Computed values

- TaLaBa2O6 (No. 12), (001) plane strained biaxially by -1%: evGW0@r2SCAN calculated lowest direct band-gap energy E_dir 5.545 eV
- bcc Na: HISS calculated energy gap 0.0 eV; vs expt.: band gap = 0 eV (bcc, a metal, no gap)
- BaGa2SiSe6 (P1): evGW0@r2SCAN calculated energy gap 3.6 eV; vs expt.: BaGa2SiSe6 (alloy, R3): band gap = 2.88 eV
- Ti2CuSb3 (No. 115): r²SCAN DOS near E_F (about ±0.4 eV) 0.695 states/eV per atom
- HgP2 (No. 98): PET-OMAD-S (machine-learned potential) arithmetic mean of the Voigt and Reuss shear moduli 23.59 GPa, VRH Young's modulus 60.79 GPa, C11 56.29 GPa, C12 35.82 GPa, C13 40.12 GPa, C33 107.5 GPa
- WNbVC3 (No. 107), +0.5% [100] uniaxial strain: r2SCAN+SOC DOS near E_F (about ±0.2 eV) 0.460 states/eV per atom, elastic strain energy 0.369 meV/atom, σ (uniaxial, tension positive) 2.336 GPa
- Ni2AuCu3 (P4/mmm): r²SCAN DOS near E_F (about ±0.2 eV) 0.653 states/eV per atom
- AlPd (No. 166): HISS DOS near E_F (about ±0.4 eV) 0.251 states/eV per atom, highest Γ-point phonon frequency of the simulation cell 275.1 1/cm
- Co3FeCe2P4 (No. 21): optB86b-vdW (remark: doubtful: it includes the strain energy of another functional's geometry) formation energy -1.0 eV per atom
- Pb2MgSnSe4 (P2/m): r²SCAN average volume per atom 27 A^3/atom
- In2SeI4 (No. 139): r²SCAN calculated lowest direct band-gap energy E_dir 1.353 eV
- Al2Ga3BAs6 (No. 156): PET-OMAD-S (machine-learned potential) bulk modulus B_0 72 GPa
- BaMg2O3 (Immm), at 8 GPa: QSGW calculated lowest direct band-gap energy E_dir 6.777 eV
- ScRuCoP2 (I-4m2): r2SCAN+rVV10 DOS near E_F (about ±0.2 eV) 0.406 states/eV per atom
- Mn2Mg2SeTe3 (No. 115), cell parameters taken from Mg2Zn2SeTe3: PET-OMat-S (machine-learned potential) lowest ω_opt(Γ) (< 0 if imaginary) 37.26 1/cm
- herzenbergite (SnS), (100) plane strained biaxially by -1%: HSE06 calculated lowest direct band-gap energy E_dir 1.690 eV; vs expt.: unstrained SnS (orthorhombic, Pnma): smallest direct gap = 1.3 eV (bulk)
- Ag4Sc3Y (No. 123): GGA-PBEsol C33 112.2 GPa, C44 41.33 GPa, ν_VRH 0.345, polycrystalline P-wave velocity 4.347 km/s, polycrystalline transverse sound velocity 2.114 km/s, Θ_D (elastic) 259.3 K
- wurtzite MgSe: r²SCAN average lattice thermal conductivity at 300 K 25.40 W m-1 K-1, lattice thermal conductivity perpendicular to the c axis at 300 K 24.30 W m-1 K-1, lattice thermal conductivity κ_L along c at 300 K 27.61 W m-1 K-1, directionally averaged lattice thermal conductivity at 300 K without isotope scattering 28.17 W m-1 K-1
- Ni4Ag (C2/m): r²SCAN unit cell dimension a 4.463 Å, unit-cell parameter b 2.578 Å, c lattice constant 10.51 Å, density 9.509 g cm⁻³, mean nearest-neighbour (NN) spacing 2.464 Å, average distance from Ag to its 12 nearest neighbors 2.657 Å
- CuPd (No. 166): HSE06 DOS near E_F (about ±0.4 eV) 0.306 states/eV per atom
- KRbP2F8 (No. 5): HSE06 calculated lowest direct band-gap energy E_dir 6.243 eV
- Sn2Ca2SrBa (No. 31): PET-MAD-S 1.6 (machine-learned potential) average volume per atom 37 A^3/atom
- Zn8Sn3GeO16 (Cm): r²SCAN (remark: doubtful) hole conductivity effective mass (directional harmonic mean) 1.211 m_e
- Pt3Ir5 (No. 123): HISS average volume per atom 14 A^3/atom